First-principles data

With DFT-PBEsol, we obtain for AlTi2HfN (Cmcm, #63) a compression modulus of 153 GPa.
With DFT-PBEsol, we obtain for NiLa2N2 (Fmmm, #69) a compression modulus of 122 GPa.
With DFT-PBEsol, we obtain for Sr2RaF6 (I4/mmm, #139) a compression modulus of 66 GPa.
With DFT (r2SCAN), we obtain for BaMgCdPAs (Cmc21) a compression modulus of 51 GPa.
With DFT-PBEsol, we obtain for TlNaFr2Cl6 (Fm-3m, #225) a compression modulus of 20 GPa.
With MACE-MPA-0 (machine-learned potential), we obtain for Al3RhIr2Hf3 (P-62m, #189) a compression modulus of 170 GPa.
Calculations on GaZnMn2 (Fm-3m, #225) with DFT-PBEsol yield a compression modulus of 154 GPa.
Calculations on In3Pt2Ca3 (P-62m, #189) with DFT-PBEsol yield a compression modulus of 54 GPa.
With SevenNet-0 (machine-learned potential), we obtain for Fe4Pt3Ni (C2/m) a compression modulus of 101 GPa.
Calculations on HgCd2Se2Te (Cm, #8) with DFT-PBEsol yield a compression modulus of 48 GPa.
With MACE-MPA-0 (machine-learned potential), we obtain for scheelite zirconium germanate a compression modulus of 206 GPa. Experiment gives it a bulk modulus of 238 GPa (high-pressure angle-dispersive powder X-ray diffraction).
With DFT-PBEsol, we obtain for InAl3Cd2O8 (R-3m, #166) a compression modulus of 168 GPa.
Calculations on Pt3S2Se2Te2 (Cm, #8) with DFT-PBEsol yield a compression modulus of 61 GPa.
With MACE-MPA-0 (machine-learned potential), we obtain for RhMnZr2 (P4/mmm, #123) a compression modulus of 136 GPa.
Calculations on Sn2GaY6 (P-62m, #189) with SevenNet-l3i5 (machine-learned potential) yield a compression modulus of 59 GPa.
With PET-MAD-S 1.6+D3(BJ) (machine-learned potential), we obtain for Cd2Ag3CuGe2Te8 (C2, #5) a compression modulus of 46 GPa.
With hybrid DFT (HSE06), we obtain for CaF2 (calcium fluoride) (P42/mnm, #136) a compression modulus of 67 GPa. As measured, CaF2 (Fm-3m) has a bulk modulus of 84.5 GPa (298 K, ultrasonic pulse superposition).
With PET-MAD-S 1.6+D3(BJ) (machine-learned potential), we obtain for Ag2In2TeSe3 (C2) a compression modulus of 47 GPa.
Calculations on CdMgS2 (Cm, #8) with MACE-MPA-0+D3(BJ) (machine-learned potential) yield a compression modulus of 59 GPa.
With PET-OMat-S (machine-learned potential), we obtain for Cd4Mg3ZnS2Te6 (Cm) a compression modulus of 38 GPa.
Calculations on Nb4TaGe3 (I4/mcm, #140) with PET-OMAD-S (machine-learned potential) yield a compression modulus of 176 GPa.
Calculations on ScKTeS (C2/m, #12) with DFT-PBEsol (remark: doubtful: the cells may differ in a second way, such as a distortion that only some of them made, so their differences needn't come from the stated change) yield a compression modulus of 34 GPa.
With DFT-PBEsol, we obtain for MgCd3SSe3 (Pm) a compression modulus of 53 GPa.
With PET-OMAD-S (machine-learned potential), we obtain for Cu2Ir5 (Immm, #71) a compression modulus of 294 GPa.